Simulation summary

| Compound | Symmetry | Case | Theory | Remark | Volume per atom [Å^3/atom] | lab value |
|---|---|---|---|---|---|---|
| Pb₂Zr₂Se₃Te₃ | Amm2 | - | rev-vdW-DF2 | - | 32.5 | - |
| ferroelectric orthorhombic zirconium dioxide | - | +0.75% uniaxial strain parallel to [001] | rigid-ion Morse (force field) | - | 11.5 | unstrained ZrO2 (Pca21): volume = 11.28 Å³/atom (diffraction) |
| Sr₂ZrTiO₆ | Pmm2 | at a pressure of 6 GPa | rigid-ion Morse (force field) | doubtful | 12.9 | - |
| hexagonal close-packed silver | - | - | SevenNet-0 (machine-learned potential) | - | 18.1 | volume = 17.81 Å³/atom (diffraction) |
| Ru2Co | P63/mmc | - | SevenNet-l3i5 (machine-learned potential) | - | 13.1 | - |
| Ti₂NbHfSi₄ | Pmmm | - | PET-OMat-S (machine-learned potential) | - | 15.9 | - |
| CuAu-ordered AlInAs2 | P-4m2 | -1.2% biaxial strain in the (001) plane | GGA-PBEsol | - | 25.1 | - |
| SnSi₅C₆ | P3m1 | (10-10) in-plane biaxial strain of +1.5% | GGA-PBEsol | - | 11.5 | - |
| ordered Ba₀.₇₅Sr₀.₂₅O | Pm-3m | - | r²SCAN | - | 20.4 | - |
| NiAs₂O₄ | P4₂/mbc | - | GGA-PBEsol | - | 13.4 | - |
| AgInW2O8 | P2/c | - | MACE-MPA-0 (machine-learned potential) | - | 13.4 | volume = 12.95 Å³/atom (diffraction) |
| Ti₂HfO₅ | Cm | - | GFN1-xTB (tight binding) | - | 10.7 | - |
| ε-iron monosilicide | P2₁3 | - | PBE+SOC | - | 11.0 | - |
| manganese telluride (MnTe) | I-4m2 | - | GGA-PBEsol | - | 28.9 | MnTe (P63/mmc): volume = 25.08 Å³/atom (diffraction) |
| WMoSe4 | P-3m1 | - | rev-vdW-DF2 | - | 20.6 | - |
| wurtzite ZnO | P63mc | - | PW91 | - | 12.2 | volume = 11.90 Å³/atom (293 K, diffraction) |
| AlB6N7 | Fmm2 | - | PBE+D3(BJ) | - | 9.4 | - |
| Ba₂AgInO₄ | P4/mmm | - | SevenNet-0 (machine-learned potential) | - | 19.5 | - |
| Ti₅NbN₆ | C2/m | (001) in-plane biaxial strain of +3% | GGA-PBEsol | - | 9.9 | - |
| ZrSn₃S₈ | R-3m | - | GGA-PBE | - | 24.5 | - |
| ZrTa₃C₄ | R-3m | - | SevenNet-l3i5 (machine-learned potential) | - | 11.7 | - |
| AlSb | F-43m | +1.5% biaxial strain in the (110) plane | PET-MAD-S 1.6 (machine-learned potential) | - | 30.2 | unstrained AlSb (F-43m): volume = 28.86 Å³/atom (diffraction) |
| zinc telluride (ZnTe) | - | - | PET-OMat-S (machine-learned potential) | - | 29.5 | volume = 28.08 Å³/atom (diffraction) |
| SrCaTa₂O₆ | I-42m | - | SevenNet-0 (machine-learned potential) | - | 13.0 | - |